1. CuSn2ZnO4 [P4mm]: r²SCAN+rVV10 near-Fermi-level density of states (DOS, window half-width ≈ 0.2 eV) 0.267 states/eV per atom
2. PdNi3In2 [P-6m2]: DFT-PBEsol near-Fermi-level density of states (DOS, window half-width ≈ 0.2 eV) 0.865 states/eV per atom
3. Cd3S2Se [I-4m2]: MACE-MPA-0 (machine-learned potential) cell volume per atom 27.5 Å^3/atom
4. RhPtAl2 [P4/mmm]: DFT-r2SCAN (remark: without LO-TO splitting) maximum zone-center phonon frequency (no LO-TO splitting) 392 1/cm
5. Ge5SiN8 [F-43m], biaxial ε∥ = -1%, (001) plane: DFT-PBE strain energy 2.721 meV per atom, ⟨σ∥⟩ (tension positive) -4.264 GPa
6. Ru3Ir [Pmm2]: DFT-PBE near-Fermi-level density of states (DOS, window half-width ≈ 0.2 eV) 0.858 states/eV per atom
7. K2NiF4-type Ca2GeO4, at p = 10 GPa: DFT-PBEsol cell volume per atom 11.0 Å^3/atom [expt.: Ca2GeO4 (Pnma) at ambient pressure: volume 14.46 Å³/atom (295 K, diffraction)]
8. PtPdSe2S2, 2D sheet, +0.5% uniaxial strain along the shortest lattice vector: PW91 theoretical minimum direct band gap 1.368 eV
9. Ti2CN [P4/mmm], uniaxial strain ε = +1% along [100]: PET-OMat-S (machine-learned potential) strain energy 1.256 meV per atom, σ (uniaxial, tension positive) 4.068 GPa
10. KRbCu2O3 [R-3m], keeping the KRbSn2O3 lattice: HSEsol theoretical band gap 0.00 eV
11. Pb2Si3C3Sn2 [R3m]: TPSS theoretical band gap 0.00 eV
12. Na2TaNbO6 [P4/mmm], -3% biaxial strain in the (001) plane: DFT-PBEsol strain energy 38.73 meV per atom, ⟨σ∥⟩ (tension positive) -17.86 GPa
13. zinc-blende GaN [F-43m]: PBE0@PBE theoretical minimum direct band gap 3.881 eV [expt.: band gap 3.3 eV (cubic)]
14. Ge3Si5C4 [Pm], biaxial ε∥ = -1.2%, (100) plane: DFT-r2SCAN cell volume per atom 13.4 Å^3/atom
15. Li2TaNbO6 [R3], biaxial ε∥ = -1%, (0001) plane: PET-OMat-S+D3(BJ) (machine-learned potential) cell volume per atom 11.0 Å^3/atom
16. tetragonal PbTiO3 [P4mm], uniaxial strain ε = -1% along [001]: DFT (LDA) theoretical minimum direct band gap 2.099 eV
17. W2S3Se, 2D sheet, uniaxial strain εyy = -1%, y in-plane and ⊥ shortest lattice vector: CHGNet 0.3.0+D3(BJ) (machine-learned potential) strain energy 0.620 meV per atom, uniaxial stress (tension positive) -0.657 N/m
18. GeSi2O6 [C222]: DFT-PBEsol a-axis lattice constant 5.140 Å, unit-cell edge length b 9.043 Å, c-axis lattice parameter 5.664 Å, crystallographic density Dx 2.836 g/cc, mean NN distance 1.629 Å
19. GaIn3N4 [P-43m]: PBEsol+D3(BJ) (remark: doubtful) Voigt–Reuss–Hill shear modulus 57.91 GPa, Young's modulus (Voigt–Reuss–Hill average) 154.3 GPa, elastic stiffness coefficient c11 195.5 GPa, elastic stiffness coefficient c12 132.8 GPa, elastic stiffness coefficient c44 87.26 GPa, Poisson's ratio (Hill) 0.333
20. Sr2RuNbO6 [P4/mmm], biaxial ε∥ = -4.5%, (001) plane: MACE-MPA-0 (machine-learned potential) strain energy 55.43 meV per atom, ⟨σ∥⟩ (tension positive) -16.34 GPa
21. alpha-Si3N4 [P31c], biaxial ε∥ = +1%, (0001) plane: GFN1-xTB (tight binding) cell volume per atom 11.6 Å^3/atom [expt.: unstrained Si3N4 (P31c): volume 10.49 Å³/atom (diffraction)]
22. HfO2 [C2/m]: optB88-vdW (remark: doubtful) mh* (harmonic average over directions) 3.734 m0
23. PbAg4Sb2 [R-3m]: PET-MAD-S 1.6 (machine-learned potential) cell volume per atom 23.1 Å^3/atom
24. rutile TiO2 [P42/mnm], +0.75% biaxial strain in the (001) plane: GFN1-xTB (tight binding) (remark: without LO-TO splitting) maximum zone-center phonon frequency (no LO-TO splitting) 654 1/cm [expt.: unstrained TiO2 (rutile, P42/mnm): highest zone-centre phonon 826 cm⁻¹ (single crystal, B2g mode)]